First-principles data

We ran PBEsol on ordered Ge0.25Si0.75 (No. 160) ((0001) plane strained biaxially by +1.5%) and found that its calculated E_g^dir is 0.713 eV.
When cubic CsPbF3 (Pm-3m) is calculated with PBE, the calculated E_g^dir is 2.441 eV.
When ordered In1.5Ga0.5S3 (No. 146) ((0001) plane strained biaxially by +3%) is calculated with HSEsol, the calculated E_g^dir is 1.143 eV.
When HfSi2O6 (No. 21) is calculated with HSEsol, the calculated E_g^dir is 6.883 eV.
We ran TASK on tungstenite (tungsten disulphide) (No. 194) and found that its calculated E_g^dir is 2.029 eV. Measurements on it find a smallest direct gap of 2.0 eV (300 K, A exciton transition energy, exciton binding not added).
We ran WC on ordered GaAs0.75P0.25 (No. 215) and found that its calculated E_g^dir is 0.633 eV. Experimentally, GaAs0.75P0.25 (alloy, F-43m) has a band gap of 1.72 eV (film, photoluminescence).
We ran PBEsol on ordered CsGeCl1.5Br1.5 (No. 8) ((001) plane strained biaxially by +1.2%) and found that its calculated E_g^dir is 0.384 eV.
We ran r2SCAN on WS3 (tungsten trisulphide) (No. 130) and found that its calculated E_g^dir is 1.118 eV.
We ran B3LYP on Ca2TiSnO6 (P4/mmm) (at 12 GPa) and found that its calculated E_g^dir is 4.438 eV.
We ran HSE06 on InAlN2 (P3m1) and found that its calculated E_g^dir is 1.250 eV. In the lab, Al0.5In0.5N (alloy, wurtzite, P63mc) shows an optical gap of 2.56 eV (film, sputtered on sapphire, degenerate n-type 10^20-10^21 cm-3, Burstein-Moss shifted).
We ran HSE06 on AgBiPCl (Pmn21) and found that its calculated E_g^dir is 0.867 eV.
We ran LDA on the zirconium tin oxide ZrSnO4 (No. 5) ((001) plane strained biaxially by +0.5%) and found that its calculated E_g^dir is 2.554 eV.
We ran LDA on Si3Ge5 (Cm) (+1.5% biaxial strain in the (001) plane) (remark: doubtful: the gap is so narrow that the bands may be crossed or inverted) and found that its calculated E_g^dir is 0.130 eV.
When ordered Cd0.5Zn0.5SiS3 (No. 146) is calculated with HSE06@PBE, the calculated E_g^dir is 2.470 eV.
When BaSe (Fm-3m) (on the lattice of BaS) is calculated with HSE06@PBE, the calculated E_g^dir is 2.821 eV. As measured, unstrained BaSe (NaCl type, Fm-3m) has a smallest direct gap of 3.66 eV (single crystal, 2 K, direct gap at X point).
When ordered Ca0.5Sr0.5HfO3 (No. 38) is calculated with PBE, the calculated E_g^dir is 4.437 eV.